At the PBEsol level, NaKNiF$_{4}$ in I4mm (+1.2% biaxial strain parallel to (001)) shows an average volume per atom of 14 Å^3/atom.
At the PET-OMat-S+D3(BJ) (machine-learned potential) level, Bi$_{4}$SeS$_{5}$ in P2$_{1}$/m shows an average volume per atom of 25 Å^3/atom.
At the RPBE level, HfTi$_{3}$N$_{2}$ in Amm2 (under uniaxial strain of +0.5% in the [010] direction) shows an average volume per atom of 14 Å^3/atom.
According to PBE, ZrVPt2Si2 in Pmn21 (no spin) has an average volume per atom of 15 Å^3/atom.
According to r2SCAN+rVV10, Sn$_{2}$OF$_{2}$ in C2/m has an average volume per atom of 18 Å^3/atom. Experiment gives it a volume of 18.87 Å³/atom (diffraction).
At the PBEsol level, 2H-AlN (+2.4% biaxial strain parallel to (0001)) shows an average volume per atom of 11 Å^3/atom. In experiments on unstrained AlN (P63mc), the volume is 10.43 Å³/atom (diffraction).
At the PBE+D3(BJ) level, CaMg$_{3}$H$_{8}$ in Immm (pressure: 3 GPa) shows an average volume per atom of 10 Å^3/atom.
At the MACE-MPA-0 (machine-learned potential) level, Ge$_{3}$Si$_{3}$N$_{8}$ in Pm (+1.2% biaxial strain parallel to (100)) shows an average volume per atom of 12 Å^3/atom.
According to PBE, Li$_{2}$RhInO$_{4}$ in P$\bar{3}$m1 has an average volume per atom of 13 Å^3/atom.
According to MACE-MPA-0+D3(BJ) (machine-learned potential), SnGeSi$_{2}$O$_{8}$ in Cmm2 (under uniaxial strain of +3.6% in the [100] direction) has an average volume per atom of 10 Å^3/atom.
According to LAK, Ga2PSb in P-4m2 (+1.5% biaxial strain in the (001) plane) (remark: doubtful: the cell may not be fully relaxed) has an average volume per atom of 26 Å^3/atom.
According to SevenNet-0 (machine-learned potential), LaHg$_{2}$ in P6/mmm has an average volume per atom of 27 Å^3/atom. Measurements on it find a volume of 25.83 Å³/atom (diffraction).
According to LAK, Ta in Im-3m has an average volume per atom of 19 Å^3/atom. As measured, it has a volume of 18.06 Å³/atom (diffraction).
According to rev-vdW-DF2, TaVO$_{5}$ in I4mm (pressure: 4 GPa) has an average volume per atom of 17 Å^3/atom. Experimentally, TaVO5 (Pnma) at ambient pressure has a volume of 16.19 Å³/atom (diffraction).
At the PBE+D3(BJ) level, Ga$_{4}$N$_{3}$P in P$\bar{6}$m2 shows an average volume per atom of 18 Å^3/atom.
According to PBE, MnFe$_{2}$CoNi$_{8}$ in C2/m has an average volume per atom of 11 Å^3/atom.